DFT results

Crystal & Space group & Theory & Remark & Magnetic moment [μ_B/atom] & lab value \\
\hline
Cs$_{2}$RbPbF$_{6}$ & Fm$\bar{3}$m & r2SCAN meta-GGA & - & 0.00 & - \\
KAu3Te2 & C2/m & r2SCAN meta-GGA & - & 0.00 & - \\
Pd2InBi2 & I4/mmm & r2SCAN meta-GGA & - & 0.00 & - \\
Cs$_{6}$GaSb$_{3}$ & P2$_{1}$/m & r2SCAN+rVV10 & - & 0.00 & - \\
Cu4NiSi2S7 & P1 & r2SCAN meta-GGA & - & 0.00 & - \\
TiNbGe & P4/nmm & r2SCAN meta-GGA & - & 0.00 & - \\
SmAg4In & F-43m & r2SCAN meta-GGA & 4f moments left out & 0.00 & - \\
Li$_{6}$Sb & Immm & DFT (PBE) & - & 0.00 & - \\
KCoF$_{4}$ & P4/mbm & r2SCAN+U & - & 0.00 & - \\
FeNi & Pm-3m & r2SCAN meta-GGA & - & 1.90 & Fe0.5Ni0.5 (alloy, Fm-3m): saturation moment per atom 1.65 μB (magnetisation) \\
Cs$_{4}$AuTlSn$_{3}$ & Cc & DFT (PBE) & - & 0.00 & - \\
gallium phosphate & C2 & r2SCAN meta-GGA & - & 0.00 & - \\
CaPd3O4 & Pm-3n & r2SCAN meta-GGA & - & 0.00 & - \\
ZrNiAl-type GdPdAl & - & DFT (PBE) & - & 0.00 & - \\
Zn2NiMn3O8 & C2/m & r2SCAN meta-GGA & - & 0.64 & - \\
Mn$_{4}$Ni$_{3}$Cu$_{3}$Al$_{2}$ & P$\bar{6}$m2 & r2SCAN meta-GGA & - & 0.00 & - \\
ordered Na$_{0.5}$Li$_{0.5}$TaO$_{3}$ & Immm & r2SCAN meta-GGA & - & 0.00 & - \\
Ca$_{2}$MgP$_{2}$ & Ibam & LAK & - & 0.00 & - \\
KCdSb & Pnma & DFT (PBE) & - & 0.00 & - \\
CaRu$_{2}$Ge$_{2}$ & P4/nmm & r2SCAN meta-GGA & - & 0.00 & - \\
RbIrTe$_{2}$ & R$\bar{3}$m & DFT (PBE) & - & 0.00 & - \\
rubidium calcium fluoride & Pm$\bar{3}$m & r2SCAN meta-GGA & - & 0.00 & - \\
KNb(CN)$_{3}$ & P$\bar{3}$m1 & r2SCAN meta-GGA & - & 0.00 & - \\
SrPd$_{2}$Cu$_{2}$Si$_{4}$ & P4$_{2}$mc & r2SCAN meta-GGA & - & 0.00 & - \\